When intermetallic MnPtPdCu (space group F$\bar{4}$3m) is calculated with GGA-PBEsol (remark: not the ground state), the volume per atom is 13.6 Å3/atom.
When Bi$_4$Te$_4$SeS (space group P2/m) (-2.25% strain applied along the [010] axis) is calculated with GLLB-SC, the theoretical band-gap energy is 0.81 eV.
When cadmium orthogermanate (space group I4/mmm) is calculated with DD-RSH-CAM, the strong-absorption onset (α = 10 μm⁻¹) is 4.353 eV, the reflectance (589 nm) is 11.20 %, the real refractive index (589 nm) is 2.006, the extinction coefficient at 589 nm is 0.000, the real refractive index (193 nm) is 2.145 and the extinction coefficient at 193 nm is 0.617.
We ran TM on intermetallic NbRh (space group P4/mmm) and found that its density of states N(E) averaged over approximately E$_F$ ± 0.2 eV is 0.821 states/eV per atom and its average band velocity magnitude at E$_F$ is 6.104 10⁵ m/s.
We ran WC on L12 Pd$_3$Fe (at a pressure of 7.5 GPa) and found that its density of states N(E) averaged over approximately E$_F$ ± 0.2 eV is 0.723 states/eV per atom, its spin polarization P close to the Fermi level is -44.24 % and its maximum local spin moment is 3.344 μ_B. When Pd3Fe (Cu3Au (L1_2) type, ordered, Pm-3m) at ambient pressure is measured, the ordered moment is 3 μB (for Fe, extrapolated to 0 K, neutron diffraction and magnetization).
When the hafnium titanium vanadium nitride HfTiV$_2$N$_4$ (space group Pmm2) (+1.6% strain applied along the [001] axis) is calculated with PET-OMat-S (machine-learned potential), the energy relative to the unstrained structure is 2.829 meV atom⁻¹ and the uniaxial stress (tension positive) is 5.309 GPa.
We ran r²SCAN on MoRuCo (space group P63/mmc) (+0.75% uniaxial strain along [1-100]) and found that its theoretical band-gap energy is 0.00 eV.
We ran r2SCAN+rVV10 on the titanium vanadium sulfide TiV$_2$S$_6$ (space group P$\bar{3}$1m) and found that its volume per atom is 18.1 Å3/atom.
We ran SCAN+rVV10 on γ-TiAl (space group P4/mmm) and found that its volume per atom is 16.0 Å3/atom.
We ran MS-B86bl on Fe$_5$B$_2$Si (space group I4/mcm) and found that its theoretical band-gap energy is 0.00 eV. In experiments on it, the band gap is 0 eV (metallic, no gap).
We ran HSE on the magnesium zinc vanadium oxide MgZnV$_2$O$_6$ (space group Amm2) (↑↑↓ spin order) and found that its maximum local spin moment is 1.029 μ_B.
When Tl3AsS3 (space group R3m) is calculated with GW (G0W0@PBE), the theoretical direct gap E$_g$,dir is 1.299 eV.
We ran GGA-PBEsol on BaSr3O3 (space group R3m) and found that its volume per atom is 27.0 Å3/atom.
When intermetallic VPd$_4$Au$_3$ (space group Fmmm) is calculated with r²SCAN, the E$_f$ is -0.19 eV atom⁻¹.
When selenium(IV) oxide (space group P2$_1$2$_1$2$_1$) (at a pressure of 2 GPa) is calculated with r2SCAN0, the theoretical direct gap E$_g$,dir is 5.959 eV.
When the niobium tungsten molybdenum selenide NbWMoSe$_6$ (space group P3m1) is calculated with r2SCAN+rVV10, the density of states N(E) averaged over approximately E$_F$ ± 0.2 eV is 0.307 states/eV per atom, the arithmetic mean of the Voigt and Reuss shear moduli is 32.88 GPa, the Young's modulus E in the Hill approximation is 80.95 GPa, the C$_{11}$ is 179.7 GPa, the C$_{12}$ is 49.46 GPa and the C$_{13}$ is 13.39 GPa.
We ran r²SCAN on Ni3B2 (space group Imma) and found that its E$_f$ is 0.01 eV atom⁻¹.
When C$_2$H$_6$S$_2$ (space group P2$_1$2$_1$2$_1$) is calculated with HSE06+D3(BJ), the electron effective mass m* is 1.46 m_e.
We ran DFT-LDA on double perovskite WCdBa$_2$O$_6$ and found that its theoretical band-gap energy is 3.01 eV.
We ran GGA-PBEsol on intermetallic Sc$_3$Co$_2$Zn (space group P4/mmm) (FM state) and found that its E$_f$ is -0.38 eV atom⁻¹.
When intermetallic CoRu$_2$Au (space group P4/mmm) is calculated with WC (remark: doubtful), the magnetic moment is 0.23 μB per atom.
When LiSeAsS (space group Cm) (+1% biaxial strain in the (100) plane) is calculated with HSE, the unit cell dimension a is 5.407 Å, the lattice parameter b is 5.359 Å, the unit-cell parameter c is 5.734 Å, the mass per unit volume is 3.864 g/cc, the mean distance to the closest neighbouring atom is 2.362 Å and the distance from sulfur to the closest atom in its first coordination shell is 2.176 Å.
When GaSeS (space group P$\bar{1}$) is calculated with rVV10, the volume per atom is 23.9 Å3/atom.
We ran r²SCAN on ZrTaAg8 (space group Cmmm) and found that its mass per unit volume is 10.62 g/cc, its mean distance to the closest neighbouring atom is 2.898 Å, its unit cell dimension a is 4.110 Å, its lattice parameter b is 21.14 Å, its unit-cell parameter c is 4.086 Å and its average nearest-neighbor distance at the 12-coordinate Ag site is 2.921 Å.
When Al$_5$As$_4$Sb (space group Imm2) is calculated with GGA-PBEsol, the electron effective mass m* is 0.32 m_e.
When rock-salt zinc sulphide (space group Fm$\bar{3}$m) is calculated with HSE, the theoretical direct gap E$_g$,dir is 3.408 eV, the arithmetic mean of the Voigt and Reuss shear moduli is 52.68 GPa, the Young's modulus E in the Hill approximation is 133.5 GPa, the C$_{11}$ is 152.4 GPa, the C$_{12}$ is 67.09 GPa and the C$_{44}$ is 60.68 GPa. Experiment gives ZnS (F-43m) a shear modulus of 31.5 GPa (295 K, Voigt-Reuss-Hill average of measured elastic constants). Experiment gives ZnS (phase not stated) a Young's modulus of 74 GPa (standard grade). Experiment gives ZnS (β, F-43m) a band gap of 3.6 eV (0 K).
When Pb5S2SeTe2 (space group I4mm) (at 0.5 GPa) is calculated with HSE, the theoretical band-gap energy is 0.87 eV.
When C$_4$H$_4$Br$_2$HgN$_2$ (space group C2/c) is calculated with GLLB-SC (remark: doubtful), the electron effective mass m* is 0.75 m_e.
We ran PET-OMAD-S (machine-learned potential) on the zirconium tungsten hafnium carbide Zr$_2$WHf$_2$C$_5$ (space group R$\bar{3}$m) and found that its volume per atom is 11.9 Å3/atom.
When the tantalum ruthenium oxide TaRu$_3$O$_8$ (space group R$\bar{3}$) is calculated with SevenNet-0 (machine-learned potential), the min. optical phonon freq. at Γ (imag. as negative) is 49.25 1/cm.
We ran LAK on the lead zinc tin telluride Pb$_2$ZnSnTe$_4$ (space group P4/mmm) (at a pressure of 1.5 GPa) and found that its density of states N(E) averaged over approximately E$_F$ ± 0.2 eV is 0.138 states/eV per atom.
We ran PET-MAD-S 1.6 (machine-learned potential) on intermetallic HfZr$_4$In (space group Cmmm) and found that its volume per atom is 22.6 Å3/atom.